First-principles data

1. ZnCdSSe (Cm), at 1.5 GPa: DFT (r2SCAN) min. optical phonon freq. at Γ (imag. as negative) 38.49 cm⁻¹, mean electronic dielectric constant ε∞ 5.871, static refractive index n(0) averaged over directions 2.423
2. ordered Mg0.2Hg0.8S0.2Se0.2Te0.6 (No. 8): AM05 (remark: doubtful: it includes the strain energy of another functional's geometry) enthalpy of formation -0.35 eV atom⁻¹
3. LuScB2O6 (R-3), -1% uniaxial strain along [0001]: DFT (r2SCAN) energy relative to the unstrained structure 0.468 meV/atom, applied uniaxial stress (σ > 0 for tension) -1.410 GPa
4. SrAu5 (No. 191): hybrid DFT (HSE06) volume 21.5 Å3/atom; vs measured: volume 21.10 Å³/atom (diffraction)
5. LaPt2Ge2 (No. 139): DFT (PBEsol) volume 19.2 Å3/atom
6. TiIr (No. 63): DFT (r2SCAN) density of states N(E) averaged over approximately EF ± 0.2 eV 0.773 states/eV per atom
7. Ca4NAsTe (No. 63): vdW-DF3-opt2 volume 24.2 Å3/atom
8. Cs2KLa3TeSe5 (Cm): DFT (r2SCAN) ρ 4.702 g/cm³, average nearest-neighbor distance ⟨dNN⟩ 3.167 Å, a-axis lattice constant 7.834 Å, b-axis lattice constant 13.57 Å, length of lattice vector c 8.633 Å, conventional unit cell angle β 106.8 degrees
9. barium disilicide (No. 191), -1% uniaxial strain parallel to [11-20]: DFT (LDA) volume 23.8 Å3/atom; vs measured: unstrained BaSi2 (P6/mmm): volume 26.87 Å³/atom (diffraction)
10. Ag4IClBr2 (I-4): HISS calculated bandgap energy 3.00 eV
11. ZrIn2Ga (No. 139): hybrid DFT (HSE06) (remark: without LO-TO splitting) highest phonon wavenumber at q = 0 (without LO–TO splitting) 194 cm⁻¹
12. In2Au4PBi (I4/mmm): DFT (PBEsol) enthalpy of formation 0.03 eV atom⁻¹